First-principles data

DFT (PBE) run on ordered Zr0.25Ti0.75O2 (space group Cmmm, orthorhombic) finished: orientationally averaged effective hole mass (harmonic average) = 2.488 m0
SevenNet-l3i5 (machine-learned potential) run on ZnSnN2 (space group Ima2) finished: ΔEf = 0.4 eV/atom
DFT (PBE) run on C5 Ge2 Si5 (space group Pmm2, orthorhombic) finished: V/N = 13 Å³ per atom
PET-OMAD-S (machine-learned potential) run on NbGeCSi (space group P3m1) finished: C44 = 50.32 GPa, Poisson's ratio νH in the Hill approximation = 0.320, polycrystalline longitudinal elastic wave velocity vl = 5.972 km s⁻¹, polycrystalline shear wave velocity = 3.073 km s⁻¹, elastic-constant Debye temperature TD = 405.6 K
DFT (PBE) run on Cl1 Co2 P1 (space group P3m1, trigonal) finished: maximum site-projected spin moment = 1.809 μB
HSEsol run on ordered Cd0.2Mg0.8O (space group I-4m2, tetragonal) finished: calculated band gap Eg = 3.3 eV
revPBE run on Al1 Bi3 N4 (space group P-43m, cubic), constrained to the Y3AlN4 lattice finished: DOS within ~0.2 eV of EF = 0.447 states/eV per atom
DFT (PBEsol) run on Ag1 Co1 (space group Pm-3m, cubic) finished: net magnetization = 0.8 Bohr magnetons per atom
rev-vdW-DF2 run on Al1 O6 Sr2 Ta1 (space group I4/m, tetragonal) finished: calculated band gap Eg = 3.7 eV
HSEsol run on Al2 H8 Mg1, two-dimensional crystal finished: calculated band gap Eg = 5.8 eV
DFT (PBEsol) run on Cs2HgBiCl6 (space group P4/mmm) finished: ΔEf = -1.3 eV/atom
HSE06@PBE run on rhombohedral YOF, R-3m symmetry prior to optimization finished: calculated band gap Eg = 6.8 eV [observed: band gap 7.2 eV (powder)]